{"formula": "CHfLu3N3", "sg": "R3m, no. 160", "xc": "r²SCAN", "cell volume per atom [A^3/atom]": 13.1}
{"formula": "A15 Nb3Ga", "sg": "Pm-3n", "xc": "r²SCAN", "calculated E_gap [eV]": 0.00, "measured": "band gap 0 eV (a metal, no gap)"}
{"formula": "(10-12) BIr3Pt surface", "sg": "P-3m1, no. 164", "xc": "r²SCAN", "E_vac − E_F [eV]": 5.52}
{"formula": "(001) Ga4InIr5 surface", "sg": "P4/mmm, no. 123", "xc": "r²SCAN", "surface formation energy [J m⁻²]": 1.29}
{"formula": "Sr3Zr2O7", "sg": "I4/mmm", "xc": "HSE06", "calculated E_gap [eV]": 4.75}
{"formula": "Mg2SiO4", "sg": "Fd-3m", "xc": "DD-r2SCANH", "minimum direct energy gap less the fundamental gap with the dielectric-dependent hybrid DD-r²SCANH [eV]": 0.02}
{"formula": "(311) Al2BeO4 surface", "sg": "Fd-3m, no. 227", "xc": "r²SCAN", "remark": "may be polar", "surface formation energy [J m⁻²]": 2.00}
{"formula": "fourfold vacancy beside Mg in HfO2 at Δμ(O) = −2 eV", "xc": "r2SCAN (Freysoldt)", "thermal ionisation energy of the first trapped electron [eV]": 1.45, "first-electron relaxation energy [eV]": 1.10, "defect correlation energy U [eV]": 0.503}
{"formula": "cubic double perovskite AlO6Sr2Ta", "xc": "r²SCAN", "ε_s": 23.3, "measured": "static permittivity 12"}
{"formula": "F7TlY2", "sg": "Pmmn, no. 59", "xc": "HSE06", "calculated smallest direct gap [eV]": 6.87, "bandgap calculated with spin–orbit coupling (SOC) [eV]": 6.35}
{"formula": "Na3VO3S", "sg": "R3c", "xc": "HSE06", "calculated smallest direct gap [eV]": 4.37}
{"formula": "LaO2Rb", "sg": "P6_3/mmc, no. 194", "xc": "r²SCAN", "ΔE_f [eV/atom]": -2.84}